Calculated properties

## tetragonal Au2ZnGeS4 in #121
SG4 results
enthalpy of formation: -0.2 eV per atom

## W7Ir in Pm-3
optB88-vdW results
remark: doubtful: it includes the strain energy of another functional's geometry
enthalpy of formation: 0.0 eV per atom

## Rb2K2SrCa3Sb4 in Fmm2
PET-OMat-S (machine-learned potential) results
G_VRH: 8.36 GPa
polycrystalline Young's modulus (Hill): 21.55 GPa
max. Γ phonon freq. (computed cell): 206.5 cm⁻¹
energy relative to the composition-weighted average of RbKCa2Sb2 and RbKSr2Sb2 in their P4mm forms: 3.699 meV per atom
polycrystalline Poisson's ratio ν (Hill average): 0.290
aggregate compressional wave velocity V_P: 3.011 km/s

## MnRh2Al3 in P4/mmm, -1.5% biaxial strain in the (001) plane
SevenNet-0 (machine-learned potential) results
average volume per atom: 13 A^3/atom

## hexagonal manganese diphosphide in #191
LDA results
remark: not the ground state; doubtful: it relaxed to a cell whose proportions differ from the given one's by over 8%
enthalpy of formation: 0.5 eV per atom

## tetragonal Mg5STe4 in #119
WC results
calculated direct band gap: 2.087 eV

## rhombohedral barium rhodium chloride BaRhCl6 in #166
r²SCAN results
density of electronic states g(E) within roughly 0.2 eV on either side of the Fermi level: 0.508 states/eV per atom
spin polarization ratio near the Fermi energy: -86.49 %
max. atomic spin moment m_s: 0.494 Bohr magnetons

## orthorhombic intermetallic RuIr3 in #65
r²SCAN results
electron-phonon coupling strength λ: 0.465
conduction-electron mean free path at 300 K: 7.376 nm

## hexagonal La2O3 in P-3m1, +2% uniaxial strain along [1-100]
GGA-PBEsol results
calculated band gap: 3.7 eV
experiment: unstrained La2O3 (P-3m1): band gap 5.4 eV (single crystal, optical absorption edge)

## orthorhombic intermetallic Zr3PdAu5Al3 in #44
EAM (force field) results
max. Γ phonon freq. (computed cell): 206.8 cm⁻¹

## triclinic Bi5SbWO12 in #1, +1.5% biaxial strain in the (010) plane
GGA-PBEsol results
strain energy: 2.719 meV per atom
average in-plane stress (tensile positive): 1.878 GPa

## rhombohedral Sc2SbTe in #160
PET-MAD-S 1.6 (machine-learned potential) results
c44: 40.59 GPa
polycrystalline Poisson's ratio ν (Hill average): 0.261
aggregate compressional wave velocity V_P: 4.619 km/s
v_t (polycrystal): 2.626 km/s
Θ_D (elastic): 293.6 K